DFT results

With DFT (PBEsol), we obtain for a (11-20)-oriented surface of Zn4CdSeTe4 in R3m (4.3 Å film) a theoretical bandgap of 2.29 eV.
With HSE06 hybrid DFT, we obtain for a sheet of TlLaI an ionization potential of 4.19 eV.
With DFT (PBEsol), we obtain for a (100)-oriented surface of Cd5SSe4 in Immm (5.9 Å film) a DOS within ~0.2 eV of EF of 0.392 states/eV per atom.
With PBEsol+DMFT, we obtain for Pt5Ti in Cmmm a highest long-lived on-site d-electron moment in the paramagnetic (PM) phase of 0.059 μ_B, a largest instantaneous d-shell magnetic moment of 1.545 μ_B and a quasiparticle mass enhancement of 1.016.
With r2SCAN+SOC, we obtain for a (010)-oriented surface of Sn2Ge3Se4Te in Cm (6.1 Å film) (remark: doubtful: it includes the strain energy of another functional's geometry) a surface formation energy of 0.32 J m⁻².
Calculations on MnPdAu4Ni6 in Pmm2 with DFT (PBEsol) yield a density of 13.55 g cm⁻³, a mean NN distance of 2.544 angstrom, a unit-cell edge length a of 2.729 angstrom, a length of lattice vector b of 4.326 angstrom, a unit-cell edge length c of 13.51 angstrom and a mean bond length at the Pd site for 12-fold coordination of 2.708 angstrom.
With rVV10, we obtain for ZrTeS4 in C2/m a wavenumber of the lowest-lying optical phonon at the Brillouin zone centre (negative if imaginary) of 30.81 1/cm.
With r2SCAN meta-GGA, we obtain for a neutral Ag vacancy (site 1 of 3) in Ag5Al3 in C2/m (24-atom cell) an average outward breathing displacement of the defect's nearest neighbours of -0.038 angstrom and a maximum change in position of a host atom of 0.074 angstrom.
With HSEsol, we obtain for a neutral Mg vacancy in GaInMg2Ba in I4mm (25-atom cell) a DOS within ~0.4 eV of EF of 0.487 states/eV per atom.
Calculations on a (100)-oriented surface of Ta4CS5 in C2/m (7.3 Å film) with DFT (PBEsol) yield a theoretical bandgap of 0.00 eV.
With HSE03, we obtain for a (100)-oriented surface of Al2InAs2Sb in I-4m2 (4.2 Å film) (remark: doubtful: it includes the strain energy of another functional's geometry) a surface formation energy of 0.51 J m⁻².
Calculations on a (110)-oriented surface of Ru2TaTi3 in P4/mmm (8.6 Å film) with r2SCAN meta-GGA yield a DOS within ~0.2 eV of EF of 0.713 states/eV per atom.
With DFT (PBEsol), we obtain for a (110)-oriented surface of ZrHf2C3 in I4/mmm (9.3 Å film) a DOS within ~0.2 eV of EF of 0.169 states/eV per atom.
Calculations on a substitutional Re impurity at the Ti site in alpha-Ti2O3 (1 in 16) with r2SCAN meta-GGA yield a unit-cell edge length a of 5.038 angstrom, a unit-cell edge length c of 14.08 angstrom, an average distance from the impurity site to the 6 nearest atoms of 2.081 angstrom and a lattice volume change on a per-atom basis of -0.006 %.
With DFT (PBEsol), we obtain for SnZnRhRu in F-43m a bulk modulus K of 203 GPa.
With r2SCAN+SOC, we obtain for Nb3Hf2C2N3 in C2/m a DOS within ~0.2 eV of EF of 0.341 states/eV per atom.
Calculations on a sheet of HfSeTe in P-3m1 (1 layer) with SevenNet-0 (machine-learned potential) (remark: doubtful: it includes the strain energy of another functional's geometry) yield a formation energy of -1.09 eV/atom.
Calculations on a neutral Ga-on-Al antisite defect (site 1 of 3) in Al3GaInP5 in Cm (30-atom cell) with r2SCAN meta-GGA yield an average outward breathing displacement of the defect's nearest neighbours of 0.002 angstrom and a maximum change in position of a host atom of 0.004 angstrom.
Calculations on Mo3Nb2Si10 in Fmmm with HSE03 yield a theoretical bandgap of 0.00 eV.
Calculations on Pb3Sn3Te5Se in C2/m with MACE-MPA-0 (machine-learned potential) yield a Voigt–Reuss–Hill shear modulus of 20.13 GPa, a Young's modulus E in the Hill approximation of 51.37 GPa, a maximum phonon frequency at Γ (simulation cell) of 140.8 1/cm, an E_mix (ref. PbSnTe2 and PbSnSe2, both P-3m1) of 6.105 meV per atom, an isotropic Poisson ratio (VRH) of 0.276 and a vL (polycrystal) of 3.036 km/s.
With r2SCAN meta-GGA, we obtain for a (010)-oriented surface of AgScSrSeTe2 in Cmcm (14.1 Å film) an ionization potential of 3.29 eV.
With DFT (PBEsol), we obtain for the (100) surface of Pt3Ni7 in C2/m (12.8 Å film) a surface formation energy of 2.51 J m⁻².
Calculations on a neutral Mo vacancy in CrMoSc2 in P4mm (32-atom cell) with HISS yield a DOS within ~0.4 eV of EF of 0.545 states/eV per atom.
Calculations on baddeleyite-type TaNO with SevenNet-l3i5 (machine-learned potential) yield a mean atomic volume of 10.9 A^3/atom. When it is measured, the volume is 10.76 Å³/atom (diffraction).